DFT results

manganese(II) selenide (MnSe) (space group F-43m), ferromagnetic (001) sheets with alternating magnetization | DFT-PBE | largest spin moment on one atom 3.760 μB
In2AlAs3 (space group C222) | DFT-PBEsol | energy of formation -0.27 eV per atom
tungstic oxide (WO3) (space group P-42_1m) | DFT-PBE | volume 14.3 Å³ per atom [experimental value: WO3 (P21/c): volume 13.22 Å³/atom (diffraction)]
Ti2CSi (space group Pmmn), under 3 GPa pressure | DFT-r2SCAN | lattice constant a 2.982 Å | lattice constant b 4.807 Å | lattice constant c 7.242 Å | density 4.345 g/cm³ | mean distance to the nearest neighbour 2.177 Å
LiScO2 (space group P41212) | MACE-MPA-0 (machine-learned potential) | lowest optical phonon at the zone centre (negative if imaginary) 35.13 cm⁻¹
AgZn (space group Pm-3m), in the unit cell of CuZn | DFT-PBEsol | density of states within about 0.2 eV of the Fermi level 0.218 states/eV per atom | mean Fermi velocity 14.61 10⁵ m/s
Li3NbS2Te2 (space group Cmm2) | PET-OMat-S (machine-learned potential) | volume 26.7 Å³ per atom
MnAs2O6 (space group P-31m), -0.8% uniaxial strain parallel to [11-20] | SevenNet-0 (machine-learned potential) | volume 11.0 Å³ per atom
rutile TiO2 (space group P42/mnm) | DFT-PBEsol (remark: doubtful) | lowest optical phonon at the zone centre (negative if imaginary) 66.54 cm⁻¹
TaNb3As2N2 (space group Pmm2) | PET-OMat-S (machine-learned potential) | volume 14.4 Å³ per atom
Tl2ClBr (space group P4/mmm) | PET-MAD-S 1.6 (machine-learned potential) | volume 30.2 Å³ per atom
MgLaTl (space group P-62m), -0.8% uniaxial strain parallel to [11-20] | DFT-PBEsol | lattice constant a 7.742 Å | lattice constant c 4.798 Å | density 7.389 g/cm³ | mean distance to the nearest neighbour 3.091 Å | shortest distance from Mg to its first shell of neighbours 2.980 Å | longest distance from Mg to its first shell of neighbours 3.745 Å [experimental value: unstrained MgLaTl (P-62m): a = 7.813, c = 4.778 Å (diffraction)]
Ru4Ge3Sn (space group R3), (0001)-plane biaxial strain: +0.8% | DFT-PBEsol | lattice constant a 6.930 Å | lattice constant c 8.632 Å | density 10.28 g/cm³ | mean distance to the nearest neighbour 2.496 Å | shortest distance from Ge to its first shell of neighbours 2.480 Å | longest distance from Ge to its first shell of neighbours 3.100 Å
Sr2TlAsI2 (space group P-6m2), +1.5% biaxial strain in the (0001) plane | DFT-PBE | energy relative to the unstrained cell 2.380 meV/atom | mean in-plane stress, positive in tension 0.685 GPa
TaNb3C4 (space group Pm-3m) | DFT-PBE (remark: without LO-TO splitting) | top optical phonon 584 cm⁻¹
h-BN (space group P63/mmc), -2.4% uniaxial strain along [1-100] | rev-vdW-DF2 (remark: without LO-TO splitting) | top optical phonon 1412 cm⁻¹ [experimental value: unstrained BN (hexagonal, P63/mmc): highest zone-centre phonon 1370 cm⁻¹ (Lorentz oscillator parameters from literature infrared data)]
BiSb5Te9, nanosheet, uniaxially strained by +1% along a shortest lattice vector | HSE06@PBE | calculated smallest direct gap 1.254 eV
lithium beryllium silicate (Li2BeSiO4) (space group Pc), +2.25% uniaxial strain parallel to [010] | DFT-PBEsol | longest distance from O to its first shell of neighbours 1.675 Å | mean transverse strain -0.558 %
TiSn3O8 (space group Fmm2), at 3 GPa | DFT-PBEsol | lattice constant a 6.234 Å | lattice constant b 14.78 Å | lattice constant c 13.85 Å | density 2.769 g/cm³ | mean distance to the nearest neighbour 1.853 Å
RbAu3S2 (space group C2/m) | DFT-PBE | calculated band gap 1.28 eV
germanium(II) sulfide (GeS), nanosheet, ΔL/L_0 = +2.4% along the in-plane direction orthogonal to a shortest lattice vector, other dimensions clamped | DFT (LDA) | lowest optical phonon at the zone centre (negative if imaginary) 81.06 cm⁻¹
layered perovskite Sr2RuO4 (space group I4/mmm), -1.5% biaxial strain in the (001) plane | MACE-MPA-0 (machine-learned potential) | energy relative to the unstrained cell 4.046 meV/atom | mean in-plane stress, positive in tension -3.272 GPa
Pb3CdS4 (space group R-3m) | r²SCAN+rVV10 | calculated band gap 0.97 eV
Sr2HfNbO6 (space group P4/mmm), at 9 GPa | DFT-r2SCAN | change in volume -4.422 %
carbon (C), nanosheet, ΔL/L_0 = +1% along the in-plane direction orthogonal to a shortest lattice vector, other dimensions clamped | AIREBO (force field) | lowest optical phonon at the zone centre (negative if imaginary) 514.0 cm⁻¹
ZrHf5N6 (space group C2/m) | SevenNet-0 (machine-learned potential) | energy of formation -1.78 eV per atom
Ti2HfMoC4 (space group P2/m), +3.6% uniaxial strain parallel to [001] | DFT-PBEsol | density of states within about 0.2 eV of the Fermi level 0.400 states/eV per atom
SnZn3O4 (space group Cm) | DFT-PBEsol | energy of formation -1.30 eV per atom
Cd4S2TeSe (space group Pm), Pm atomic arrangement with 46% mixed pairs | DFT-r2SCAN | volume 28.5 Å³ per atom
K2TaNbO6 (space group P4/mmm), +4.5% uniaxial strain parallel to [100] | DFT-PBEsol | volume 13.1 Å³ per atom
K4HI3 (space group P4/mmm) | PBE+D3 | mean electron mass 0.99 electron masses
rubidium hydroxide (RbOH) (space group Cmcm), (001)-plane biaxial strain: -2% | revPBE (remark: doubtful: it relaxed to a cell whose proportions differ from the given one's by over 8%) | volume 20.4 Å³ per atom